First-principles data

fluorite-type copper dialuminide (#225) / DFT-PBEsol / atomic volume 15.7 Å3/atom [experiment: CuAl2 (I4/mcm): volume = 14.96 Å³/atom (diffraction)]
MoFe3Co (#8) / MACE-MPA-0 (machine-learned potential) / atomic volume 12.3 Å3/atom
NbIr3 (P63/mmc) / DFT (r2SCAN) / atomic volume 14.9 Å3/atom [experiment: NbIr3 (Pm-3m): volume = 14.72 Å³/atom (diffraction)]
antiperovskite Ba3SnO (#221) / DFT (LDA) / atomic volume 30.4 Å3/atom [experiment: volume = 32.34 Å³/atom (diffraction)]
CoSi (cobalt monosilicide) (#62) / hybrid DFT (HSE06) / atomic volume 11.1 Å3/atom
Zr2CuAs2 (#194) / DFT-PBEsol / atomic volume 17.5 Å3/atom
CdHgSeS (#160), 1/1 SL / DFT (r2SCAN) / atomic volume 22.1 Å3/atom
Ag2ScAlO4 (#10), 3/3 SL / hybrid DFT (HSE06) / atomic volume 12.4 Å3/atom
FeNiGe2 (#191), 1/1 SL / DFT-PBEsol / atomic volume 13.8 Å3/atom
L12 TiPt3 (#221) / HSEsol / atomic volume 14.6 Å3/atom [experiment: volume = 14.80 Å³/atom (diffraction)]
Pb3SeSI2 (Cm), 1 + 1 superlattice / PET-MAD-S 1.6 (machine-learned potential) / atomic volume 36.8 Å3/atom
In2SbAs (Cm) / DFT-PBEsol / atomic volume 31.4 Å3/atom